First-principles data

When SbAsS3 (Pnma) is calculated with QSGW with the vertex, the band gap by QSGW with the vertex is 2.07 eV and the least direct gap by QSGW with the vertex is 2.19 eV. Experiment gives SbAsS3 (amorphous) an optical gap of 1.93 eV (film, 298 K, indirect allowed Tauc fit, as-prepared, optical transmission). When ordered Mg<sub>0.5</sub>Zn<sub>0.5</sub>O (P3m1, #156) is calculated with QSGW with the vertex, the band gap by QSGW with the vertex is 5.24 eV and the least direct gap by QSGW with the vertex is 5.24 eV. When Mg0.5Zn0.5O (alloy) is measured, the band gap is 4.5 eV (film). When Mg0.5Zn0.5O (alloy, P63mc) is measured, the band gap is 4.5 eV (film). We ran QSGW with the vertex on Ge8Te7Se (R3m) and found that its band gap by QSGW with the vertex is 0.63 eV. We ran QSGW with the vertex on Hg<sub>4</sub>BeSe<sub>5</sub> (I-4, #82) and found that its band gap by QSGW with the vertex is 0.86 eV and its least direct gap by QSGW with the vertex is 0.86 eV.